RbNa2AuO2 (Pnnm): calculated and measured properties

Volume: calculated: PBE 19.87 Å³/atom; LDA+U 17.65 Å³/atom; PBEsol 18.8 Å³/atom; r²SCAN 18.78 Å³/atom; the RPA on the volume (on PBEsol's orbitals) 18.95 Å³/atom; HSE06 19.17 Å³/atom; r2SCANh 18.69 Å³/atom; PET-OMat-S (machine-learned potential) 19.81 Å³/atom; MACE-MPA-0 (machine-learned potential) 19.83 Å³/atom | lab: 18.90 Å³/atom (diffraction)